Calculated properties

rVV10 gives NaYbP2S6 [P-1] a spin contribution to the Yb magnetic moment of 0.55 μ_B. revPBE+D3 gives cubic Ba2YbTaO6 [Fm-3m] a spin contribution to the Yb magnetic moment of 0.84 μ_B. In experiments on YbAs (Fm-3m), the ordered moment is 0.85 μB (for Yb). optB86b-vdW gives YbAs [Fm-3m] a spin contribution to the Yb magnetic moment of 0.00 μ_B. r²SCAN gives Yb2CdS4 [Fd-3m] a spin contribution to the Yb magnetic moment of 0.76 μ_B. PBE gives K6Yb3P5S20 [C2/c] a spin contribution to the Yb magnetic moment of 0.58 μ_B. PBE gives monoclinic KYbSiS4 [P21] a spin contribution to the Yb magnetic moment of 0.57 μ_B.